Computed values

r2SCAN+D3(BJ) gives C2H2N2S in No. 62 (at 2 GPa) an average volume per atom of 12.2 Å^3/atom.

r2SCAN gives AuZn5 in P21/m an average volume per atom of 14.9 Å^3/atom.

HISS predicts that MnBSi in P21/m has an average volume per atom of 9.6 Å^3/atom.

r2SCAN gives Pb2Zn5S7 in No. 160 an average volume per atom of 22.9 Å^3/atom.

MACE-MPA-0 (machine-learned potential) predicts that Ba2SrRuS6 in No. 148 has an average volume per atom of 26.4 Å^3/atom.

PBEsol gives YSc2InP in P4/mmm an average volume per atom of 24.4 Å^3/atom.

LDA predicts that SrNiCuAu in No. 6 ((100) in-plane biaxial strain of +0.5%) has an average volume per atom of 19.7 Å^3/atom.

PBEsol gives SrYNaSe3 in No. 63 an average volume per atom of 25.8 Å^3/atom.

HISS predicts that neptunium trichloride in No. 176 has an average volume per atom of 25.8 Å^3/atom. In experiments on NpCl3 (P63/m), the volume is 25.36 Å³/atom (diffraction).

r2SCAN predicts that MoSiC2 in R3m has an average volume per atom of 11.5 Å^3/atom.

SevenNet-l3i5 (machine-learned potential) predicts that TiCo6Al6 in No. 71 ((001) in-plane biaxial strain of -1%) has an average volume per atom of 12.7 Å^3/atom.

r2SCAN gives Sc8AsPS4 in Amm2 an average volume per atom of 19.1 Å^3/atom.

vdW-DF2 gives magnesite (MgCO3) in R-3c an average volume per atom of 9.9 Å^3/atom. In experiments on MgCO3 (R-3c), the volume is 9.31 Å³/atom (diffraction).

HSE06 gives Cs2Cu2ZrTe4 in C222 (-2.25% biaxial strain in the (001) plane) an average volume per atom of 33.5 Å^3/atom.

PBEsol gives CaTl2Bi2 in No. 194 an average volume per atom of 35.5 Å^3/atom.

PET-OMat-S (machine-learned potential) gives Fe5CoPt6 in No. 71 an average volume per atom of 13.9 Å^3/atom.

r2SCAN predicts that Mn2FeGa3 in No. 123 has an average volume per atom of 13.4 Å^3/atom.

HSE06 predicts that GaB2NAs2 in No. 156 has an average volume per atom of 13.0 Å^3/atom.

PBEsol predicts that Sr4PbTe5 in No. 139 has an average volume per atom of 35.7 Å^3/atom.

r2SCAN gives Hf2Cu2GaSiAs2 in No. 115 an average volume per atom of 16.0 Å^3/atom.

r2SCAN predicts that Nb6NiPt in Pm-3 has an average volume per atom of 16.8 Å^3/atom.

SCAN gives Mg3YTe4 in Cmmm an average volume per atom of 27.5 Å^3/atom.

PET-OMAD-S (machine-learned potential) gives Y5N in No. 166 (uniaxially strained by -2.25% along [1-100]) an average volume per atom of 25.1 Å^3/atom.

HSE06+D3 gives HgInTeI in No. 156 ((0001) in-plane biaxial strain of -0.8%) an average volume per atom of 37.0 Å^3/atom.